Simulation summary

Compound	Space group	Case	Theory	Remark	Result	lab value
defect chalcopyrite cadmium indium telluride	I-4	neutral Li in an interstitial position, periodic cell with 35 atoms	DFT-PBEsol	-	largest displacement magnitude among host-lattice atoms 0.267 Å	-
WGeSi	-	(001) surface slab, ~12 Å thick ({110} of the parent tetragonal lattice), outermost Ge replaced by Pt	DFT-PBE	-	DOS near E_F (about ±0.2 eV) 0.571 states/eV per atom	-
H-lanthanum borate(010)	-	film thickness 10.3 Å	hybrid DFT (HSE06)	-	theoretical minimum direct energy gap 5.492 eV	-
HfGeSi4N8	Pm	-	GFN1-xTB (tight binding)	doubtful	hole effective mass (harmonic mean over directions) 3.737 m_e	-
Pb3SiGe2Cl18	R32	-	PBE+D3(BJ)	doubtful: the cell and its end members may not have kept one structure	mixing energy relative to PbGeCl6 and PbSiCl6 in the P312 structure -0.015 meV/atom	-
NbMo3CN3	P3m1	neutral Nb-on-Mo antisite defect (site 1 of 3), pure-element reservoirs, 32-atom supercell	rev-vdW-DF2	doubtful: it includes the strain energy of another functional's geometry	E_f -1.51 eV	-
InAl5(010)	C2/m	film thickness 9.1 Å	DFT-PBE	-	theoretical energy band gap 0.00 eV	-
ordered PtGe0.375Si0.625	Cm	neutral Ge-on-Si antisite defect (next to 1 Ge, 6 Pt and 1 Si), periodic cell with 32 atoms	DFT (r2SCAN)	-	DOS near E_F (about ±0.4 eV) 0.240 states/eV per atom	-
Zr2Ga	I4/mcm	-	MACE-MPA-0 (machine-learned potential)	-	cell volume per atom 20.3 Å^3/atom	volume = 20.39 Å³/atom (diffraction)
SrCuSb	P63/mmc	substitutional Ge on the Sb site, 1-in-8 replacement	DFT (r2SCAN)	doubtful	substitutional energy 0.99 eV	-
Cu2SnBi	P-6m2	-	optB88-vdW	-	theoretical energy band gap 0.00 eV	-
GaAlO3	Cm	substitutional Zn on the Ga site (6-fold site), 1-in-6 replacement	DFT-PBEsol	-	cell length a 12.11 Å; lattice constant b 2.982 Å; unit-cell parameter c 5.724 Å; average distance from the dopant site to its 6 nearest neighbors 2.059 Å; volume change per atom 0.557 %	-
Y2ScGaN4	Cm	(010) surface, 8.1 Å film	DFT (r2SCAN)	-	γ_surf 2.21 J/m²	-
Na2LiNi3O6	P-1	(001) surface, 18.6 Å film	PET-OMat-S (machine-learned potential)	-	γ_surf 0.57 J/m²	-
rutile titanium dioxide	-	-	DFT-PBEsol	-	cell length a 4.593 Å; unit-cell parameter c 2.940 Å	a = 4.584, c = 2.953 Å (rutile)
ordered NiSe0.5S0.5	P3m1	substitutional Te on the S site, 1-in-9 replacement	DFT-PBEsol	-	cell length a 3.557 Å; unit-cell parameter c 5.121 Å; average distance from the dopant site to its 6 nearest neighbors 2.557 Å; volume change per atom 2.005 %	-